{"formula": "HfSeS", "sg": "P-3m1", "case": "(4+4) SL", "xc": "HSE06@PBE", "calculated bandgap [eV]": 0.9}
{"formula": "ordered In0.5Al0.5As0.25P0.25Sb0.5", "sg": "Pmm2", "case": "(1+1) SL", "xc": "B3LYP", "calculated bandgap [eV]": 1.2}
{"formula": "Zr2SO", "sg": "P-6m2", "xc": "HSE06 hybrid DFT", "calculated bandgap [eV]": 0.0}
{"formula": "ordered Sn0.75Si0.125Ge0.125", "sg": "P-4m2", "case": "(3+3) SL", "xc": "DFT-LDA", "calculated bandgap [eV]": 0.0}
{"formula": "Pd2Cu2InSnBi2", "sg": "P3m1", "case": "1 + 1 superlattice", "xc": "WC", "calculated bandgap [eV]": 0.0}
{"formula": "HfSeTe", "case": "two-dimensional crystal, bilayer, one layer rotated by 180°, Te directly above Se", "xc": "GGA-PBE", "calculated bandgap [eV]": 0.0}
{"formula": "BiSbSe2Te", "case": "two-dimensional crystal, bilayer, one layer rotated by 180°, Se directly above Sb", "xc": "PBE0@PBE", "calculated bandgap [eV]": 1.5}
{"formula": "scandium orthoniobate (ScNbO4)", "sg": "Cmmm", "xc": "GGA-PBE", "calculated bandgap [eV]": 2.1, "experiment": "ScNbO4 (monoclinic wolframite-type, P2/c): band gap 4.8 eV (powder, UV-vis diffuse reflectance)"}
{"formula": "FeSeS", "sg": "Pmn21", "xc": "GW (G₀W₀@PBEsol)", "calculated bandgap [eV]": 0.8}
{"formula": "H2Cd2O2BrCl", "sg": "P3m1", "case": "(2+2) SL", "xc": "HSE06@PBE", "calculated bandgap [eV]": 2.8}
{"formula": "stannic sulfide (SnS2)", "case": "two-dimensional crystal, untwisted bilayer, S over a subsurface S site of the other layer", "xc": "HSE06 hybrid DFT", "calculated bandgap [eV]": 2.3}
{"formula": "WTaS4", "sg": "P-6m2", "xc": "r2SCAN meta-GGA", "calculated bandgap [eV]": 0.0}
{"formula": "MnFeCo2Pt2Ni2", "sg": "Pmmm", "case": "1 + 1 superlattice", "xc": "GGA-PBE", "calculated bandgap [eV]": 0.0}
{"formula": "Cu3Se2", "sg": "P4mm", "xc": "r2SCAN meta-GGA", "calculated bandgap [eV]": 0.0}
{"formula": "trimagnesium diphosphide (Mg3P2)", "sg": "Pn-3m", "xc": "GLLB-SC", "calculated bandgap [eV]": 2.5, "experiment": "Mg3P2 (Ia-3): band gap 1.6 eV (approximate value)"}
{"formula": "Zn2AuPtY2", "sg": "P4mm", "case": "(1+1) SL", "xc": "PW91", "calculated bandgap [eV]": 0.0}
{"formula": "ordered Hf2.5Ti2.5Nb", "sg": "Pm", "case": "(1+1) SL", "xc": "GGA-PBE", "calculated bandgap [eV]": 0.0}
{"formula": "Ge2SbScSe5", "case": "two-dimensional crystal", "xc": "r2SCAN+rVV10", "calculated bandgap [eV]": 0.9}
{"formula": "PtO2", "case": "sheet, two layers, turned 180°, O over a deeper O", "xc": "vdW-DF-C09", "calculated bandgap [eV]": 1.5}
{"formula": "ordered GaSe0.5S0.5", "case": "two-dimensional crystal, bilayer, 0° twist, Se atop Ga", "xc": "PBE+D3(BJ)", "calculated bandgap [eV]": 1.7}
{"formula": "Zr2Hf2CN3", "sg": "C2/m", "case": "(2+2) SL", "xc": "GGA-PBE", "calculated bandgap [eV]": 0.0}
{"formula": "BiSbTe3", "case": "two-dimensional crystal, bilayer, one layer rotated by 180°, Te over deeper-lying Te", "xc": "HSEsol", "calculated bandgap [eV]": 0.7}
{"formula": "dibismuth triselenide (Bi2Se3)", "case": "two-dimensional crystal, untwisted bilayer, Se over a subsurface Se site of the other layer", "xc": "PBE+D3", "calculated bandgap [eV]": 0.5}
{"formula": "PdNiBaAs2", "sg": "P2/m", "case": "(2+2) SL", "xc": "GGA-PBE", "calculated bandgap [eV]": 0.0}